TlAlPAs (R3m), point defect Sn_Tl (next to 1 As and 3 P), sublattice concentration 1/8
functional: optB88-vdW
remark: doubtful: it includes the strain energy of another functional's geometry
ΔE_sub: -0.28 eV

Zr3CN2 (P-3m1)
functional: PET-OMAD-S (machine-learned potential)
incompressibility: 229 GPa

PbGe3 (11-20) (P3m1), 4.2 Å thin film
functional: PBEsol
ionization potential (IP): 4.69 eV

InAl2P2As (Imm2)
functional: PBEsol
remark: doubtful
ε(0): 12.1

BiSbTe3 (R3m), atomically thin sheet, 1 layer thick
functional: PET-OMAD-S+D3(BJ) (machine-learned potential)
E_f: -0.02 eV/atom

ZrCo6Ge6 (P6/mmm)
functional: PBE
unit-cell edge length a: 5.067 Å
unit-cell edge length c: 7.769 Å
D_calc: 8.465 g/cc
average nearest-neighbor distance ⟨dNN⟩: 2.455 Å
shortest interatomic distance: 2.430 Å
measured: a = 5.061, c = 7.808 Å (diffraction), density = 8.45 g/cm³

HfTiSi4 (Amm2), point defect Ga_Si (site 3 of 4), 25% Ga doping
functional: vdW-DF
mean density of states in a window of roughly ±0.4 eV centred on EF: 0.308 states/eV per atom

AlB2N2P (Imm2), (100) surface, 5.1 Å film
functional: r²SCAN
calculated minimum direct energy gap: 1.152 eV

α′-Ag3In, point defect Ge_In, sublattice concentration 1/8
functional: PET-MAD-S 1.6 (machine-learned potential)
ΔE_sub: 0.76 eV

Cs2PdBr4 (cesium tetrabromopalladate(II)) (P4/mmm), point defect Te_Br, sublattice concentration 1/16
functional: HSE06@PBE
remark: doubtful
calculated largest Eg near the Fermi energy: 1.270 eV

HfZrN2 (010) (C2/m), 7.9 Å thin film
functional: vdW-DF-cx
mean density of states in a window of roughly ±0.2 eV centred on EF: 0.583 states/eV per atom

rock salt scandium monoselenide (001), 10.8 Å thin film
functional: PBEsol
average nearest-neighbor distance ⟨dNN⟩: 2.682 Å
slab thickness between the outermost nuclei: 8.768 Å
shortest interatomic distance: 2.637 Å

Na2Au3 (100) (Immm), 7.1 Å thin film
functional: PBE
calculated energy gap: 0.00 eV

Ga3Al3As2PSb3 (10-10) (P31m), 12.5 Å thin film
functional: HSE06@PBE
electron affinity: 3.85 eV

Th2Co17 (R-3m), neutral Co vacancy (site 4 of 4), 38-atom cell
functional: r²SCAN
spin polarisation in the vicinity of the Fermi level: -66.40 %
largest local magnetic moment (spin contribution): 1.916 μB

Li2PdO2 (010) (Immm), 3.8 Å thin film
functional: AM05
ionization potential (IP): 3.78 eV

Sc3Cd (0001) (P6_3/mmc), 15.6 Å thin film
functional: PBEsol
remark: doubtful: it includes the strain energy of another functional's geometry
surface energy γ: 1.31 J m-2

Cd3SeS2 (100) (Imm2), 10.4 Å thin film
functional: PBEsol
ionization potential (IP): 5.85 eV

bcc tantalum
functional: PBEsol
mean atomic volume: 17.7 Å^3/atom
measured: volume = 18.06 Å³/atom (diffraction)

InGaS2 (R3m), atomically thin sheet, 1 layer thick
functional: PBE+D4
calculated minimum direct energy gap: 2.123 eV

CaMgGe (F-43m)
functional: PBE
single-crystal elastic constant C44: 23.12 GPa
polycrystalline Poisson's ratio ν (Hill average): 0.219
vL (polycrystal): 5.213 km/s
vt (polycrystal): 3.126 km/s
ΘD (elastic): 347.0 K

GeC (P-6m2)
functional: AM05
calculated energy gap: 1.41 eV

Pb2ZrSnO6 (P4mm)
functional: LDA
unit-cell edge length a: 5.749 Å
unit-cell edge length c: 4.155 Å
D_calc: 8.710 g/cc
average nearest-neighbor distance ⟨dNN⟩: 2.122 Å
mean bond length at the Pb site for 4-fold coordination: 2.559 Å

Ir4Pt (I4/m), (110) surface, 12.9 Å film
functional: PBEsol
surface energy γ: 3.34 J m-2